Computed values

MnFeCoNi in I-4m2, tetragonal
functional: PBEsol
lowest optical phonon at the zone centre (negative if imaginary): 223.2 cm⁻¹

HfIrSb in P4_2/mmc, tetragonal
functional: LDA
density of states within about 0.4 eV of the Fermi level: 0.576 states/eV per atom

Ga3Al5PAs7 in Pm, monoclinic, +0.8% uniaxial strain along [001]
functional: PBEsol
volume: 22.6 Å³ per atom

CsAlAsH in P3m1, trigonal, +1.6% biaxial strain in the (0001) plane
functional: r²SCAN
mean electron effective mass: 0.19 electron masses

dibarium ferrite in P4/mmm, tetragonal
functional: WC
remark: not the ground state
density of states within about 0.2 eV of the Fermi level: 0.596 states/eV per atom
spin polarisation near the Fermi level: -33.91 %
largest spin moment on one atom: 3.281 μB
expt.: BaFeO2.5 (monoclinic vacancy-ordered perovskite, P21/c): ordered moment 3.8 μB (for Fe, 300 K, neutron powder diffraction)

Cs2PuO2F4 in C2/m, monoclinic
functional: PBEsol
largest spin moment on one atom: 2.232 μB

iron(III) antimonate in I4_1md, tetragonal, spins alternating (001) planes
functional: PBEsol
net magnetic moment: 0.00 μB per atom

Fe6C3N2 in R-3m, rhombohedral, at 6 GPa
functional: AM05
density of states within about 0.4 eV of the Fermi level: 0.820 states/eV per atom

Ba2GeS3 in C2/c, monoclinic
functional: HSE03
theoretical band gap: 2.69 eV

CaF2-type platinum dialuminide, +2% uniaxial strain along [111], other dimensions held
functional: PBEsol
density of states within about 0.2 eV of the Fermi level: 0.398 states/eV per atom
mean Fermi velocity: 9.854 10⁵ m/s
energy relative to the unstrained cell: 4.516 meV/atom
uniaxial stress, positive in tension: 4.070 GPa

Sr2Ba2Mg2P2BiSb in Cm, monoclinic
functional: PBEsol
hole mass (harmonic mean over directions): 0.282 m_e

Zr3NbAl2C2 in P-3m1, trigonal, P-3m1 order with 17% unlike pairs
functional: MS0
remark: doubtful: it includes the strain energy of another functional's geometry
energy relative to the P3m1 order: -0.048 meV/atom

MgTe2O5 in C2/c, monoclinic
functional: r2SCANh
theoretical band gap: 3.55 eV

MoPt7 in I4/mmm, tetragonal
functional: SCAN
density of states within about 0.2 eV of the Fermi level: 1.162 states/eV per atom

C2H6Hg2O6S2 in C2/c, monoclinic, at 6 GPa
functional: MN12-L
theoretical smallest direct gap: 3.409 eV

CSe2 in Pa-3, at 3 GPa
functional: DD-r2SCANH
theoretical smallest direct gap: 3.358 eV